Calculated properties

Experimentally, Bi12SiO20 (I23) has a = 10.104 Å (cubic, 296 K). revTPSS predicts that sillenite Bi12SiO20 has a cell length a of 10.096 Å. In the lab, BaHgS2 (Pmc21) shows a = 4.217, b = 14.409, c = 7.335 Å (296 K, diffraction, on the paper's own axes). r2SCAN+D4 gives orthorhombic BaHgS2 (Pmc21) a cell length a of 4.229 Å, a b lattice parameter of 14.408 Å and a length of lattice vector c of 7.364 Å.